DFT results

| formula | space group | case | method | calculated electronic band gap [eV] | measured |
|---|---|---|---|---|---|
| La2Y2GePTe2 | P2/m | - | HSE06 | 0.0 | - |
| YSc3C2Te2 | P3m1 | - | HISS | 0.0 | - |
| HfZrPtS6 | P3m1 | - | evGW0@PBEsol | 1.5 | - |
| SnPb5Si4Ge2 | Cm | - | HSE06 | 0.0 | - |
| B2 RuZr | Pm-3m | - | TM | 0.0 | - |
| KSeO2Br | P21/m | - | RS-DDH | 2.8 | - |
| Hg2Zn3Se4Te | R3m | at p = 6 GPa | HSE06 | 0.8 | - |
| PbSi3O8 | P2/m | - | AM05 | 1.1 | - |
| MgGa2Se4 | P-42m | - | revPBE0 | 3.0 | MgGa2Se4 (defect chalcopyrite-like, tetragonal, I-4): band gap = 2.96 eV (powder, 300 K, UV-Vis-NIR diffuse reflectance) |
| ordered Sn0.5Ge0.25Si0.25 | C2/m | - | HISS | 0.4 | - |
| AgF2H | P63/mmc | sheared by +1.5% between the [1-100] and [0001] axes | r2SCAN+D3(BJ) | 2.0 | - |
| Hg2Zn3S2Te3 | R3m | sheared by +3% between the [1-100] and [11-20] axes | SG4 | 0.0 | - |
| BaPtAl2 | R3m | - | HSEsol | 0.0 | - |
| MgZn2S3 | P3m1 | +1% biaxial strain in the (0001) plane, other dimensions held | LDA | 2.4 | - |
| beta-TeO3 | - | -1.5% strain applied along the [0001] axis | HSE06 | 3.0 | unstrained TeO3 (VF3-type rhombohedral (phase I, beta-TeO3), R-3c): band gap = 3.25 eV (powder) |
| Cd3ZnS2Se2 | P3m1 | - | DD-RSH-CAM | 2.3 | - |